{"formula": "Mg2AuCd intermetallic", "sg": "Fm-3m", "xc": "SevenNet-0 (machine-learned potential)", "formation energy per atom [eV/atom]": -0.37}
{"formula": "SnSi4C3Ge2", "sg": "R3m", "xc": "DFT (PBE)", "remark": "doubtful: it includes the strain energy of another functional's geometry", "formation energy per atom [eV/atom]": 0.38}
{"formula": "AlB3N4", "sg": "Imm2", "xc": "MACE-MPA-0 (machine-learned potential)", "remark": "doubtful: it includes the strain energy of another functional's geometry", "formation energy per atom [eV/atom]": -0.89}
{"formula": "GaSb (gallium antimonide)", "sg": "Pm-3m", "xc": "DFT (r2SCAN)", "formation energy per atom [eV/atom]": 0.27, "observed": "GaSb (F-43m): formation enthalpy -41.9 kJ/mol, or -0.217 eV per atom"}
{"formula": "Ba2ZnBi2 intermetallic", "sg": "Ibam", "xc": "PBE+D3", "formation energy per atom [eV/atom]": -0.76}
{"formula": "HfSn3S8 (hafnium tin sulfide)", "sg": "P-4m2", "xc": "r²SCAN+D3(BJ)", "formation energy per atom [eV/atom]": -0.68}
{"formula": "β-Sn3N4", "xc": "RPBE", "remark": "doubtful: it includes the strain energy of another functional's geometry", "formation energy per atom [eV/atom]": 0.47}
{"formula": "NaV6CuO12", "sg": "P2", "xc": "PBE+U", "formation energy per atom [eV/atom]": -2.28}
{"formula": "ScN", "sg": "P-6m2", "xc": "PET-OMat-S+D3(BJ) (machine-learned potential)", "formation energy per atom [eV/atom]": -1.60, "observed": "ScN (Fm-3m): formation enthalpy -284.5 kJ/mol (single crystal, 298 K)"}
{"formula": "Mg4ZnO5 (magnesium zinc oxide)", "sg": "I4/m", "xc": "DFT (r2SCAN)", "remark": "doubtful: it includes the strain energy of another functional's geometry", "formation energy per atom [eV/atom]": -2.67}
{"formula": "Ta2CrMoP4 (tantalum chromium molybdenum phosphide)", "sg": "Pm", "xc": "PET-OMat-S (machine-learned potential)", "formation energy per atom [eV/atom]": -0.64}
{"formula": "ScGaN2 (scandium gallium nitride)", "sg": "I41/amd", "xc": "DFT (PBEsol)", "formation energy per atom [eV/atom]": -1.09}